Computed values

Pt2NiCu3 [Cm], biaxially strained by -2% in the (001) plane / SevenNet-0 (machine-learned potential) / average volume per atom 12.7 A^3/atom
ordered PbS0.25Se0.25Te0.5 [Fmmm] / AM05 (remark: doubtful: it includes the strain energy of another functional's geometry) / configurational energy (Pmm2 ordering taken as zero) -1.948 meV/atom
Fe2CoPt [Pmmm] / WC / net spin moment 1.80 μB/atom
ordered GeS0.25Se0.75 [Pm], under 6 GPa pressure / PBE (remark: doubtful: the gap is so narrow that the bands may be crossed or inverted) / calculated energy band gap 0.14 eV; vs experiment: GeS0.25Se0.75 (alloy, Pnma): band gap = 1.27 eV (nanostructure, diffuse reflectance)
MoSeTe [R3m] / SevenNet-0+D3(BJ) (machine-learned potential) / average volume per atom 22.3 A^3/atom
Zr4Al2CN [P312] / r2SCAN (remark: doubtful: it includes the strain energy of another functional's geometry) / configurational energy (P-3m1 ordering taken as zero) -19.53 meV/atom
Mn2SeSO8 [Amm2], spin-restricted / PBEsol+U / energy relative to the FM-initialized state 4176 meV per Mn atom
niobium phosphide (NbP) [I4_1md] / LDA / average volume per atom 15.5 A^3/atom
ordered In0.5Ga0.5Se0.25Te0.75 [Fmm2], biaxially strained by -0.75% in the (001) plane / LDA / energy difference ΔE with respect to the unstrained lattice 0.890 meV/atom / mean in-plane stress σ_∥ (positive = tensile) -0.613 GPa
TaAg3 [Pm-3m] / MS2 / average DOS within approximately ±0.2 eV of the Fermi level 1.738 states/eV per atom / average Fermi velocity 2.220 10⁵ m/s
ordered MoS0.5Se1.5 [P3m1], biaxially strained by -0.75% in the (0001) plane / PBE+D3(BJ) / lowest ω_opt(Γ) (< 0 if imaginary) 31.93 1/cm
elpasolite Cs2NaYBr6 [Fm-3m] / PBEsol / average volume per atom 35.4 A^3/atom; vs experiment: volume = 36.12 Å³/atom (diffraction)